First-principles data

Compound & Space group & System & Theory & Remark & Result & experimental value \\
\hline
RuGa2 & Fddd, #70 & - & HSE & - & density 9.526 g/cm³; mean distance to the nearest neighbour 2.556 Å; lattice constant a 4.727 Å; lattice constant b 8.173 Å; lattice constant c 8.682 Å; mean distance from the Ru site to its 10 nearest neighbours 2.659 Å & a = 8.19, c = 8.712 Å (orthorhombic TiSi2 type, ceramic, powder XRD, on the paper's own axes) \\
MnPt3Ni12 & P4/mmm, #123 & - & PET-OMat-S (machine-learned potential) & - & volume 11.9 Å³/atom & - \\
orthorhombic silicon phosphide & - & - & rev-vdW-DF2 & - & hole mass (harmonic mean over directions) 0.719 m_e & - \\
MnSeTe & P3m1, #156 & - & TASK & - & magnetic moment 1.03 μB/atom & - \\
XeC2O4F2 & C2/m, #12 & - & DFT-LDA & doubtful: it includes the strain energy of another functional's geometry & formation energy -1.20 eV/atom & - \\
orthorhombic potassium aluminate & - & -0.8% biaxial strain in the (001) plane & r²SCAN & - & lowest optical phonon at the zone centre (negative if imaginary) 30.60 cm⁻¹; mean electronic relative permittivity 2.595; long-wavelength refractive index (mean over directions) 1.611 & unstrained KAlO2 (Pbca): refractive index = 1.603 (at 589 nm) \\
Zr12In2BiAs & Fm-3, #202 & - & r²SCAN & - & volume 22.2 Å³/atom & - \\
Cd2Hg2SSe3 & P3m1, #156 & - & GGA-PBEsol & - & density 6.692 g/cm³; mean distance to the nearest neighbour 2.608 Å; lattice constant a 4.281 Å; lattice constant c 13.99 Å; mean distance from the Hg site to its 4 nearest neighbours 2.634 Å & - \\
lanthanum zirconate pyrochlore & - & at 6 GPa & HSE & - & lattice constant a 10.67 Å; density 6.265 g/cm³; mean distance to the nearest neighbour 2.143 Å; shortest distance from Zr to its first shell of neighbours 2.081 Å; longest distance from Zr to its first shell of neighbours 2.081 Å; change in volume -3.216 % & La2Zr2O7 (Fd-3m) at ambient pressure: density = 6.05 g/cm³; La2Zr2O7 (pyrochlore, Fd-3m) at ambient pressure: a = 10.805 Å \\
Al8P5As3 & Pm, #6 & - & GGA-PBEsol & doubtful & mean electronic relative permittivity 8.753; long-wavelength refractive index (mean over directions) 2.958 & - \\
AtBr2Cl & Cmc21 & - & DFT-LDA & doubtful: it relaxed to a cell whose proportions differ from the given one's by over 8% & formation energy -0.47 eV/atom & - \\
Fe6InSb & P4/mmm & +3.6% biaxial strain in the (001) plane, other dimensions held & HSE & - & magnetic moment 2.24 μB/atom & - \\
UIr3B2 & P6/mmm, #191 & +0.5% uniaxial strain along [0001] & GGA-PBEsol & - & volume 13.2 Å³/atom & unstrained UIr3B2 (P6/mmm): volume = 13.24 Å³/atom (diffraction) \\
Mn5Fe & Amm2, #38 & - & r²SCAN & doubtful: a missing or small moment may come from starting with too little spin, or none & formation energy 0.51 eV/atom & - \\
CuGe2P3 & Imm2 & - & MS2 & doubtful: it includes the strain energy of another functional's geometry & formation energy -0.07 eV/atom & - \\
Te4As3PS2 & Cm, #8 & - & rVV10 & - & electron effective mass 0.11 m_e & - \\
L12 LuGa3 & - & - & HSE & - & formation energy -0.50 eV/atom & formation enthalpy = -209 kJ/mol (high-temperature direct synthesis calorimetry) \\
Sc2CI2 & P-3m1, #164 & - & rev-vdW-DF2 & - & formation energy -1.19 eV/atom & - \\
Ba2RuFeO6 & Fm-3m, #225 & - & r2SCAN+rVV10 & - & magnetic moment 0.80 μB/atom & - \\
Ca2CdPBi & Cmc21 & - & GGA-PBEsol & - & volume 26.2 Å³/atom & - \\
Sr2LuFeO6 & Fm-3m, #225 & +2% biaxial strain in the (001) plane & TM & not the ground state & calculated band gap 0.31 eV & - \\
CrFeIr2 & Pmmm, #47 & +3% biaxial strain in the (001) plane, other dimensions held & HSE & - & calculated band gap 0.00 eV & - \\
SrFeAl2 & P21/m, #11 & - & r²SCAN & - & formation energy -0.09 eV/atom & - \\
Mg5PbSSe5 & R3 & - & PET-MAD-S 1.6 (machine-learned potential) & - & elastic constant C44 14.94 GPa; Poisson's ratio (Hill average) 0.364; longitudinal speed of sound in a polycrystal 3.955 km/s; transverse speed of sound in a polycrystal 1.827 km/s; elastic Debye temperature 203.3 K & - \\
SnPt2S4Se2 & P3m1, #156 & - & HSE06+D3 & - & calculated band gap 1.24 eV & - \\
RaAgSF & P4/nmm & -1.5% uniaxial strain along [001] & HSE & - & calculated smallest direct gap 2.302 eV; hole mass (harmonic mean over directions) 0.796 m_e; energy relative to the unstrained cell 0.716 meV/atom; uniaxial stress, positive in tension -0.615 GPa & - \\
BaCuZn2 & Cmcm & - & HSE & - & calculated band gap 0.00 eV & - \\
Mn6O & P-31m & -0.75% uniaxial strain along [11-20] & r²SCAN & - & mean transverse strain 0.242 % & - \\
Sn3GeSe4 & R3m, #160 & +1% uniaxial strain along [0001] & r²SCAN & - & lattice constant a 8.377 Å; lattice constant c 10.74 Å; density 5.686 g/cm³; mean distance to the nearest neighbour 2.725 Å; shortest distance from Ge to its first shell of neighbours 2.614 Å; longest distance from Ge to its first shell of neighbours 2.614 Å & - \\
Ti4VAl3 & I4/mmm & on the lattice of Ti4VGa3 & GGA-PBEsol & - & elastic constant C44 106.1 GPa; Poisson's ratio (Hill average) 0.331; longitudinal speed of sound in a polycrystal 6.998 km/s; transverse speed of sound in a polycrystal 3.514 km/s; elastic Debye temperature 475.9 K & - \\
BiIn2ScTe6 & Cm, #8 & - & rev-vdW-DF2 & - & formation energy -0.45 eV/atom & - \\
CsScMnCl6 & P312, #149 & on the lattice of CsScMnBr6 & HSE & - & largest spin moment on one atom 4.610 μB & - \\